{"compound": "MoTe₂", "system": "sheet", "method": "HSE06@PBE", "ionization energy [eV]": 4.97}
{"compound": "W4Se5Te3", "space_group": "Cm", "method": "HSE06@PBE", "theoretical E_g (direct) [eV]": 1.424}
{"compound": "1T-TiTe₂", "system": "(0001) biaxial strain, ε = -2.4%", "method": "vdW-DF2", "cell volume per atom [Å^3/atom]": 30.6, "measured": "unstrained TiTe2 (P-3m1): volume 26.76 Å³/atom (diffraction)"}
{"compound": "cubic diamond (C)", "system": "uniaxial strain ε = -2% along [001]", "method": "non-SCC DFTB (tight binding)", "strain energy [meV atom⁻¹]": 7.697, "σ (uniaxial, tension positive) [GPa]": -21.74}
{"compound": "CaMn2Se3", "space_group": "P-3m1", "method": "LDA", "remark": "not the ground state", "total magnetic moment per atom [μB/atom]": 1.56}
{"compound": "MnP-type PtGe", "system": "(001) biaxial strain, ε = +0.75%", "method": "PBE", "D(E) averaged from about 0.2 eV below to about 0.2 eV above E_F [states/eV per atom]": 0.241}
{"compound": "ordered Sn₀.₂₅Ge₀.₇₅O₂", "space_group": "Cmmm", "method": "PET-MAD-S 1.6 (machine-learned potential)", "cell volume per atom [Å^3/atom]": 10.0}
{"compound": "ordered W₀.₅Mo₀.₅O₃", "space_group": "P4/mmm", "method": "PET-OMAD-S (machine-learned potential)", "bulk modulus [GPa]": 226}
{"compound": "Sn₂HgCa", "space_group": "P4/mmm", "method": "PBE", "formation energy [eV per atom]": -0.37}
{"compound": "ScBN2", "space_group": "P4/mmm", "method": "WC", "remark": "doubtful", "D(E) averaged from about 0.2 eV below to about 0.2 eV above E_F [states/eV per atom]": 0.168}
{"compound": "ordered Mg₀.₅Zn₀.₅O", "space_group": "R3̄m", "system": "uniaxial strain ε = -3% along [0001]", "method": "PBEsol", "remark": "without LO-TO splitting", "top zone-centre optical mode [1/cm]": 545}
{"compound": "ordered Ga₀.₅Al₀.₅Sb", "space_group": "P4̄m2", "method": "PBEsol", "cell volume per atom [Å^3/atom]": 28.8}
{"compound": "AlAgK₂Cl₆", "space_group": "Fm3̄m", "system": "(001) biaxial strain, ε = +1.6%", "method": "PET-MAD-S 1.6+D3(BJ) (machine-learned potential)", "cell volume per atom [Å^3/atom]": 25.3}
{"compound": "MoSSe", "system": "sheet, strained -2% along both in-plane axes", "method": "PBE+SOC", "remark": "doubtful", "ionization energy [eV]": 5.07}
{"compound": "K2NiF4-type SnBa₂O₄", "method": "PBEsol", "lowest ω_opt(Γ) (< 0 if imaginary) [1/cm]": 89.98, "average electronic part of the relative permittivity": 4.388, "long-wavelength index of refraction (isotropic average)": 2.095, "birefringence Δn (n_e − n_o)": 0.031}
{"compound": "CuAgO", "space_group": "Cmme", "system": "at a pressure of 2.5 GPa", "method": "PET-OMAD-S (machine-learned potential)", "cell volume per atom [Å^3/atom]": 13.8}